Task: estimate the DFT-PBEsol result for GaAlTi$_2$O$_6$ (R3) (biaxially strained by +3% in the (0001) plane).
Answer: mean atomic volume 10.2 Å³ per atom

Task: estimate the DFT-PBE result for Ni$_3$Pt (C2/m).
Answer: mean atomic volume 12.3 Å³ per atom

Q: What does DFT-PBE give for hcp elemental rhodium?
A: The mean atomic volume is 14.1 Å³ per atom.
Measurements on Rh (Fm-3m) find a volume of 13.75 Å³/atom (diffraction).

Task: estimate the DFT-PBEsol result for D023 hafnium trialuminide (I4/mmm) (ε_[001] = +1%, uniaxial).
Answer: mean atomic volume 16.9 Å³ per atom

Task: estimate the optB86b-vdW result for zincblende scandium(III) nitride (F$\bar{4}$3m).
Answer: mean atomic volume 14.4 Å³ per atom
In the lab, ScN (Fm-3m) shows a volume of 11.39 Å³/atom (diffraction).

Q: What does DFT-r2SCAN give for AgTiS2 (R3m)?
A: The mean atomic volume is 17.6 Å³ per atom.

Q: What does DFT-PBE give for NbHf$_4$N$_5$ (I4/mmm)?
A: The mean atomic volume is 11.5 Å³ per atom.

Task: estimate the DFT-PBE result for Fe$_2$CdSr$_3$O$_6$ (C2/m) (biaxially strained by -1.6% in the (100) plane).
Answer: mean atomic volume 14.3 Å³ per atom

Task: estimate the MACE-MPA-0 (machine-learned potential) result for Sn$_5$C$_3$Ge$_2$ (R3m).
Answer: mean atomic volume 20.0 Å³ per atom

Q: What does PW91 give for ordered In$_{0.5}$Ga$_{0.5}$S (P4/mmm)?
A: The mean atomic volume is 21.1 Å³ per atom.

Task: estimate the PET-OMat-S+D3(BJ) (machine-learned potential) result for ordered Hf$_{0.75}$Zr$_{0.25}$O$_2$ (P$\bar{4}$m2) (ε_[100] = +1.5%, uniaxial).
Answer: mean atomic volume 11.2 Å³ per atom

Task: estimate the DFT-PBEsol result for ordered Sc$_{0.8}$In$_{0.2}$N (R$\bar{3}$m) (biaxially strained by +0.75% in the (0001) plane).
Answer: mean atomic volume 11.6 Å³ per atom

Task: estimate the DFT-r2SCAN result for W$_4$N$_3$ (I4/mmm) (at 8 GPa).
Answer: mean atomic volume 10.9 Å³ per atom

Q: What does DFT (LDA) give for Si$_7$C (P$\bar{4}$3m)?
A: The mean atomic volume is 16.8 Å³ per atom.

Task: estimate the PBE+D3(BJ) result for TiReSe4 (P-6m2).
Answer: mean atomic volume 20.2 Å³ per atom

Q: What does BLYP give for ZnMn$_3$N (Pm$\bar{3}$m) (remark: not the ground state; doubtful)?
A: The mean atomic volume is 12.4 Å³ per atom.
As measured, ZnMn3N (Pm-3m) has a volume of 11.88 Å³/atom (diffraction).